First-principles data

We ran PET-OMAD-S (machine-learned potential) on Au2Na (space group Fd-3m) (remark: without LO-TO splitting) and found that its ω$_{max}$(Γ) is 205 1/cm. When GaAgPtRu (space group F$\bar{4}$3m, no. 216) is calculated with PBEsol (remark: without LO-TO splitting), the ω$_{max}$(Γ) is 215 1/cm. When AgInO2 (3-layer polytype, R-3m) at ambient pressure is measured, the highest zone-centre phonon is 614 cm⁻¹ (powder, Raman). When delafossite silver indium oxide (space group R$\bar{3}$m, no. 166) (at 5 GPa) is calculated with PBEsol (remark: without LO-TO splitting), the ω$_{max}$(Γ) is 632 1/cm. We ran SevenNet-l3i5 (machine-learned potential) on VTaN$_2$ (space group P$\bar{6}$m2, no. 187) (remark: without LO-TO splitting) and found that its ω$_{max}$(Γ) is 745 1/cm. We ran LDA on AlB2-type yttrium diboride (+2% uniaxial strain along [11-20], other dimensions held) (remark: without LO-TO splitting) and found that its ω$_{max}$(Γ) is 639 1/cm. When hexagonal close-packed lutetium is calculated with PET-OMAD-S (machine-learned potential) (remark: without LO-TO splitting), the ω$_{max}$(Γ) is 112 1/cm. We ran PBEsol on AlInN$_2$ (space group I$\bar{4}$2d, no. 122) (remark: without LO-TO splitting) and found that its ω$_{max}$(Γ) is 696 1/cm. When RuWTa$_2$ (space group P4/mmm, no. 123) is calculated with MACE-MPA-0 (machine-learned potential) (remark: without LO-TO splitting), the ω$_{max}$(Γ) is 195 1/cm. We ran PBEsol on lanthanum lutetium oxide (LaLuO$_3$) (space group P$\bar{6}$m2, no. 187) (remark: without LO-TO splitting) and found that its ω$_{max}$(Γ) is 625 1/cm. We ran r²SCAN on Ag$_2$RhIr (space group P3m1, no. 156) (remark: without LO-TO splitting) and found that its ω$_{max}$(Γ) is 221 1/cm. We ran PBEsol on CuLaS$_2$ (space group R$\bar{3}$m, no. 166) (remark: without LO-TO splitting) and found that its ω$_{max}$(Γ) is 423 1/cm. In experiments on Sn (β-Sn, I41/amd), the highest zone-centre phonon is 126.6 cm⁻¹ (Γ5 mode, zero-pressure value of fit to pressure data, Raman spectroscopy). We ran MACE-MPA-0 (machine-learned potential) on beta-tin (at 2 GPa) (remark: without LO-TO splitting) and found that its ω$_{max}$(Γ) is 123 1/cm. When ScInN2 (space group P3m1) is calculated with PET-MAD-S 1.6 (machine-learned potential) (remark: without LO-TO splitting), the ω$_{max}$(Γ) is 556 1/cm. When LuBS$_3$ (space group R$\bar{3}$c, no. 167) is calculated with PBEsol (remark: without LO-TO splitting), the ω$_{max}$(Γ) is 833 1/cm. We ran PBEsol on AgLa (space group Pm$\bar{3}$m, no. 221) (remark: without LO-TO splitting) and found that its ω$_{max}$(Γ) is 104 1/cm. Experiment gives NbC (Fm-3m) at ambient pressure a zone-centre TO phonon of 17 THz (zone-centre optical mode, TO and LO not distinguished). When rock-salt niobium carbide (at 5 GPa) is calculated with PET-OMAD-S (machine-learned potential) (remark: without LO-TO splitting), the ω$_{max}$(Γ) is 540 1/cm.